First-principles data

α-cristobalite SiO2; CHGNet 0.3.0 (machine-learned potential); mean atomic volume 15.5 Å³ per atom [experimental value: volume = 14.40 Å³/atom (338 K, diffraction)]
GaNF (C2/m); HSE06 hybrid DFT; computed band-gap energy 3.81 eV
Nb2RuCo3 (R-3m); WC; computed band-gap energy 0.00 eV
CoPt5 (C2/m), at 16 GPa; DFT-LDA; density of states N(E) averaged over approximately E_F ± 0.2 eV 1.371 states/eV per atom; electron spin polarization in an energy window around E_F -18.47 %; largest on-site spin moment 1.861 Bohr magnetons
Lu2ZnSi (P4/mmm); TM; Fermi-surface average of v_F 4.814 10⁵ m/s
BaCoC2O6 (R-3m), alternating spin-up and spin-down (10-10) planes; HSE06 hybrid DFT; magnetic moment per atom 0.00 μ_B/atom
Pt5AgSe (P4/mmm); DFT (PBEsol) (remark: without LO-TO splitting); ω_max(Γ) 199 cm^-1
Ca2Pd3As (R-3m); PET-OMat-S (machine-learned potential); elastic stiffness constant C44 16.07 GPa; Hill-averaged Poisson ratio 0.370; longitudinal sound speed in the polycrystalline material 4.075 km/s; polycrystalline transverse sound velocity 1.853 km/s; elastic-constant Debye temperature T_D 231.8 K